Computed values

Crystal & Space group & Case & Functional & Calculated smallest direct gap [eV] & experiment \\
\hline
ordered W$_{0.75}$Mo$_{0.25}$S$_2$ & P-6m2 & cell parameters taken from W$_3$MoSe$_8$ & WC & 0.989 & W0.75Mo0.25S2 (alloy, P63/mmc): band gap 2.27 eV (1 layer, 300 K, scanning tunnelling spectroscopy) \\